{"formula": "ZnSO4", "sg": "F-43m", "xc": "PBE", "computed band-gap energy [eV]": 4.3}
{"formula": "ordered CsCl0.5Br0.5", "sg": "R-3m, no. 166", "xc": "GW (G0W0@PBE)", "computed band-gap energy [eV]": 7.0}
{"formula": "pyrargyrite Ag3SbS3", "sg": "R3c", "case": "+1.2% biaxial strain in the (0001) plane", "experiment": "unstrained Ag3SbS3 (pyrargyrite, R3c): band gap 1.8 eV", "xc": "HSE06@PBE", "computed band-gap energy [eV]": 1.1}
{"formula": "ordered GeS0.5Se0.5", "sg": "Pmmn, no. 59", "experiment": "GeS0.5Se0.5 (alloy, Pnma): band gap 1.28 eV (optical absorption)", "xc": "B3PW91", "remark": "doubtful: the step to a band edge, which was taken from another method's bands, may not hold here", "computed band-gap energy [eV]": 1.1}
{"formula": "KNbSe3", "sg": "R3m, no. 160", "xc": "PBE0@PBE", "computed band-gap energy [eV]": 1.7}
{"formula": "InAlPAs", "sg": "Pmm2", "case": "at 1 GPa", "xc": "GW (G0W0@LDA)", "computed band-gap energy [eV]": 1.3}
{"formula": "ordered Sn0.4Si0.6", "sg": "Cm, no. 8", "xc": "SCAN", "remark": "doubtful: the gap is so narrow that the bands may be crossed or inverted", "computed band-gap energy [eV]": 0.1}
{"formula": "3R-MoSSe", "sg": "R3m", "case": "-3% biaxial strain in the (0001) plane, other dimensions held", "experiment": "MoSSe (P3m1): band gap 1.96 eV (film, 1 layer, 13 K, scanning tunnelling spectroscopy)", "xc": "HSE06@PBE", "computed band-gap energy [eV]": 1.1}